Calculated properties

crystal	symmetry	case	method	remark	result	observed
ordered Al0.5Ga0.5P	Pmmn, No. 59	(001) facet, 21.6 Å thick film	DFT (PBEsol)	-	work function 4.95 eV	-
3R-MoS2	R3m	sheet, 2 layers	DFT (LDA)	doubtful	ionization potential 5.55 eV	MoS2 (2H monolayer, P63/mmc): ionisation energy 6.02 eV (monolayer, UPS)
Ag3InBi2O6	C2/m	-	MACE-MPA-0 (machine-learned potential)	doubtful: the cell and its end members may not have kept one structure	energy of mixing from AgInO2 and AgBiO2 in the R-3m structure 5.264 meV/atom	-
Al6GaN7	R3m, No. 160	-	SevenNet-0 (machine-learned potential)	-	elastic constant C44 83.90 GPa; Poisson's ratio (Hill average) 0.289; Vickers hardness (empirical estimate) 14.70 GPa	-
Cr3InO4Cl4	-	2D sheet	DFT (PBE)	-	net moment 0.75 μB per atom	-
iron palladium	R-3m, No. 166	(11-20) facet, 8.1 Å thick film	MACE-MPA-0 (machine-learned potential)	-	surface energy 1.68 J/m²	-
Al3In2P3Sb2	Cm	-	DFT (r2SCAN)	-	volume 25.9 Å³ per atom	-
triniobium octabromide	R-3m, No. 166	2D sheet, 2L	hybrid DFT (HSE06)	-	ionization potential 4.61 eV	-
ReMoS2Te2	Imm2, No. 44	(110) facet, 10.0 Å thick film	DFT (PBEsol)	-	mean distance to the nearest neighbour 2.449 Å; distance between the film's outermost nuclei 9.159 Å; shortest distance between two atoms 2.273 Å	-
Al2GaScP4	P4/mmm, No. 123	-	r2SCAN+rVV10	-	density of states within about 0.2 eV of the Fermi level 0.248 states/eV per atom	-
AlSc2As3	Immm, No. 71	(001) facet, 11.5 Å thick film	DFT (PBEsol)	doubtful	density of states within about 0.2 eV of the Fermi level 0.116 states/eV per atom	-
NiPdSi2	P21, No. 4	(100) facet, 13.6 Å thick film	WC	-	density of states within about 0.2 eV of the Fermi level 0.359 states/eV per atom	-
ordered MnSe0.5Te0.5	R3m, No. 160	(11-20) facet, 6.3 Å thick film	DFT (PBEsol)	not the ground state	mean distance to the nearest neighbour 2.506 Å; distance between the film's outermost nuclei 4.771 Å; shortest distance between two atoms 2.432 Å	-
Tl2O	R-3m	sheet, 1 layer	LDA (VWN)	-	mean electron mass 0.11 electron masses	-
Bi2MnSe2Te2	P1, No. 1	I substitutional on Se (I_{Se}) (next to 3 Bi), sublattice concentration 1/8	r2SCAN+rVV10	doubtful	net spin moment of the cell 0.090 μB; largest spin moment on one atom 4.359 μB	-
Hf5C2N3	C2/m, No. 12	S substitutional on N (S_{N}) (site 2 of 2), sublattice concentration 1/9	DFT (PBEsol)	-	density of states within about 0.4 eV of the Fermi level 0.244 states/eV per atom	-